Formula & Space group & Functional & Remark & Cell volume per atom [Å³/atom] & measured \\
\hline
ZnAgPdCa & R3m & PET-OMAD-S (machine-learned potential) & - & 20.0 & - \\
MgCa$_{4}$Te$_{3}$S$_{2}$ & Imm2 & SevenNet-0 (machine-learned potential) & - & 28.1 & - \\
InCu$_{2}$Mg & Fm$\bar{3}$m & r²SCAN & - & 15.6 & - \\
NiTi$_{2}$ & I4/mcm & MEAM (force field) & - & 15.1 & NiTi2 (Fd-3m): volume 14.94 Å³/atom (diffraction) \\
Nb3W4 & R-3m & r²SCAN & - & 16.6 & - \\
Bi$_{5}$Sc$_{10}$Sb$_{3}$Te$_{2}$ & Amm2 & GGA-PBEsol & - & 25.3 & - \\
BaCo2F6 & P-31m & GGA-PBEsol & - & 15.3 & - \\
TiZrAs$_{2}$Te$_{2}$ & Imm2 & GGA-PBEsol & - & 20.9 & - \\
AgCuGa2Se4 & Amm2 & PBEsol+D3(BJ) & - & 22.8 & - \\
Ra2ScSbO6 & Fm-3m & PET-MAD-S 1.6 (machine-learned potential) & - & 14.6 & - \\
Al$_{4}$Cu$_{5}$ & I4/mmm & r²SCAN & - & 12.9 & - \\
In$_{6}$NiCo & Pmn2$_{1}$ & GGA-PBEsol & - & 20.3 & - \\
AgCaSr & P$\bar{1}$ & GGA-PBEsol & - & 33.6 & - \\
zircon-type VGdO$_{4}$ & - & r²SCAN & - & 13.7 & volume 13.86 Å³/atom (293 K, diffraction) \\
Nb3MoCoNiCu2 & Pmm2 & r²SCAN & - & 14.4 & - \\
NiRh$_{4}$ & I4/m & r²SCAN & - & 13.1 & - \\
In$_{4}$Pd$_{3}$ & C2/m & GGA-PBEsol & - & 20.6 & - \\
Ag4SnSb & P4/mmm & GGA-PBEsol & - & 19.5 & - \\
GaNiLa$_{2}$Si$_{2}$ & Imm2 & GGA-PBEsol & - & 20.8 & - \\
ZnBaO$_{2}$ & P3$_{1}$21 & GGA-PBEsol & - & 16.5 & volume 16.84 Å³/atom (diffraction) \\
Ti$_{5}$Sb & Cmmm & PET-MAD-S 1.6 (machine-learned potential) & - & 17.8 & - \\
Zn$_{2}$IrY$_{8}$ & C2/m & PET-MAD-S 1.6 (machine-learned potential) & - & 26.4 & - \\
Rh$_{2}$Ru & P$\bar{3}$m1 & GGA-PBEsol & - & 13.5 & - \\
CdCoOS & P4/nmm & r²SCAN & doubtful & 16.0 & - \\